Crystal, Space group, Case, Method, Remark, Result, expt.
CuLuSi, P63mc, +1% biaxial strain parallel to (0001), WC, -, "density of states within about 0.2 eV of the Fermi level 0.171 states/eV per atom; energy relative to the unstrained cell 2.410 meV/atom; mean in-plane stress, positive in tension 2.297 GPa", -
TiF, R-3m, -, HSE06+D3(BJ), "doubtful: the average over energy may be far from the value at the Fermi level itself, and can even change the other way", density of states within about 0.2 eV of the Fermi level 0.203 states/eV per atom; mean Fermi velocity 1.366 10⁵ m/s, -
HfNbAs, P4/nmm, -, AM05, -, density of states within about 0.2 eV of the Fermi level 0.562 states/eV per atom, -
MoVN2, P-3m1, -, LAK, -, density of states within about 0.2 eV of the Fermi level 0.506 states/eV per atom; mean Fermi velocity 4.660 10⁵ m/s, -
δ-Pd2Al3, P-3m1, -, SG4, -, density of states within about 0.2 eV of the Fermi level 0.236 states/eV per atom, -
MoW5, P4/mmm, keeping the Nb5Mo lattice, r2SCAN, -, "density of states within about 0.2 eV of the Fermi level 0.467 states/eV per atom; Drude plasma energy (mean over directions) 6.437 eV; Drude plasma energy (in the basal plane) 6.474 eV; Drude plasma energy (along c) 6.364 eV; resistivity times mean free path, ρλ (mean over directions) 10.19 10⁻¹⁶ Ω m²; resistivity times mean free path, ρλ (in the basal plane) 10.19 10⁻¹⁶ Ω m²", -
Al3Ir2Rh, P4/mmm, -, r²SCAN-L, -, density of states within about 0.2 eV of the Fermi level 0.241 states/eV per atom, -
AlMn2Sc2, Immm, -, PBEsol, -, density of states within about 0.2 eV of the Fermi level 1.059 states/eV per atom; spin polarisation near the Fermi level -8.30 %; largest spin moment on one atom 0.207 μB, -
Ga2Zn2MgBa, P-3m1, -, LDA, -, density of states within about 0.2 eV of the Fermi level 0.447 states/eV per atom, -
TiV2SiC4, P3m1, keeping the Ta2TiSiC4 lattice, LAK, -, density of states within about 0.2 eV of the Fermi level 0.474 states/eV per atom, -
In3Ni2, P-3m1, "+2% equibiaxial strain in (11-20), other strain components zero", r2SCAN, -, "density of states within about 0.2 eV of the Fermi level 0.319 states/eV per atom; energy relative to the unstrained cell 10.54 meV/atom; mean in-plane stress, positive in tension 4.570 GPa", -
CuNiRu, P4mm, keeping the CoNiCu lattice, HISS, -, density of states within about 0.2 eV of the Fermi level 0.619 states/eV per atom, -
MnP-type vanadium monosulfide, -, strained +1.5% in shear between [001] and [100], PBEsol, -, density of states within about 0.2 eV of the Fermi level 0.899 states/eV per atom; energy relative to the unstrained cell 1.368 meV/atom; shear stress 2.238 GPa, -
L21 SnCo2Ti, -, -, WC, -, density of states within about 0.2 eV of the Fermi level 0.335 states/eV per atom; mean Fermi velocity 3.095 10⁵ m/s; spin polarisation near the Fermi level 63.42 %; largest spin moment on one atom 1.040 μB, "ordered moment 1.03 μB (for Co, Moment per Co)"
Mg2GaSi, Amm2, -1.5% uniaxial strain along [100], r²SCAN+SOC, -, "density of states within about 0.2 eV of the Fermi level 0.165 states/eV per atom; mean Fermi velocity 9.958 10⁵ m/s; energy relative to the unstrained cell 1.739 meV/atom; uniaxial stress, positive in tension -1.989 GPa", -
AlCuCa, P4/nmm, keeping the CaPtAl lattice, r2SCAN, -, "density of states within about 0.2 eV of the Fermi level 0.480 states/eV per atom; Drude plasma energy (mean over directions) 5.348 eV; Drude plasma energy (in the basal plane) 6.200 eV; Drude plasma energy (along c) 2.985 eV; resistivity times mean free path, ρλ (mean over directions) 12.39 10⁻¹⁶ Ω m²; resistivity times mean free path, ρλ (in the basal plane) 9.510 10⁻¹⁶ Ω m²", -
Pb2Co, I4/mcm, -, r2SCAN, -, density of states within about 0.2 eV of the Fermi level 0.721 states/eV per atom; shear modulus (Hill average) 31.82 GPa; Young's modulus (Hill average) 84.77 GPa; elastic constant C11 151.2 GPa; elastic constant C12 48.36 GPa; elastic constant C13 53.58 GPa, -
W2C, I4/mcm, -, PBEsol, -, density of states within about 0.2 eV of the Fermi level 0.552 states/eV per atom, -
HfPtPdCu, I-4m2, +1.6% biaxial strain in the (001) plane, rMS-RPBEl, -, "density of states within about 0.2 eV of the Fermi level 0.362 states/eV per atom; mean Fermi velocity 5.648 10⁵ m/s; mean in-plane stress, positive in tension 3.876 GPa", -
Ga2Ti6C, P4/mmm, "+2% strain along [001], no Poisson relaxation", r2SCAN, -, "density of states within about 0.2 eV of the Fermi level 0.969 states/eV per atom; energy relative to the unstrained cell 3.767 meV/atom; uniaxial stress, positive in tension 3.838 GPa", -
Re3Si4, I4/mmm, under 16 GPa pressure, SG4, -, density of states within about 0.2 eV of the Fermi level 0.363 states/eV per atom, -
PdNiCaSi2, I-4m2, -, LDA, -, density of states within about 0.2 eV of the Fermi level 0.560 states/eV per atom, -
VSn2S3Se3, R3, +2.4% biaxial strain in the (0001) plane, r²SCAN+D3(BJ), -, "density of states within about 0.2 eV of the Fermi level 0.286 states/eV per atom; energy relative to the unstrained cell 11.31 meV/atom; mean in-plane stress, positive in tension 3.177 GPa", -
Al3ZnLa, I-4m2, keeping the LaZnGa3 lattice, BEEF-vdW, -, density of states within about 0.2 eV of the Fermi level 0.303 states/eV per atom, -
ZnAu3Y2, R-3m, -, r²SCAN+SOC, -, density of states within about 0.2 eV of the Fermi level 0.622 states/eV per atom, -
SnZnHf4C2, P-6m2, -, vdW-DF3-opt2, -, density of states within about 0.2 eV of the Fermi level 0.461 states/eV per atom, -
Pt2LuSi2, I4/mmm, -, r2SCAN, -, density of states within about 0.2 eV of the Fermi level 0.512 states/eV per atom, -
SrCaSb2As2, Pm, -, r2SCAN, -, density of states within about 0.2 eV of the Fermi level 0.248 states/eV per atom, -
Pb2Cu2ScCa, P-3m1, "+1.5% equibiaxial strain in (0001), other strain components zero", vdW-DF3-opt2, -, "density of states within about 0.2 eV of the Fermi level 0.497 states/eV per atom; mean in-plane stress, positive in tension 2.309 GPa", -
rock-salt cadmium oxide, -, "+2.4% equibiaxial strain in (001), other strain components zero", PBEsol, -, "density of states within about 0.2 eV of the Fermi level 0.233 states/eV per atom; mean Fermi velocity 2.232 10⁵ m/s; energy relative to the unstrained cell 13.32 meV/atom; mean in-plane stress, positive in tension 6.590 GPa", -
PdHf2Si2, Immm, under 3 GPa pressure, LDA, -, density of states within about 0.2 eV of the Fermi level 0.526 states/eV per atom, -
SnGe, R-3m, -1% biaxial strain parallel to (0001), r2SCAN, -, "density of states within about 0.2 eV of the Fermi level 0.148 states/eV per atom; energy relative to the unstrained cell 2.102 meV/atom; mean in-plane stress, positive in tension -1.064 GPa", -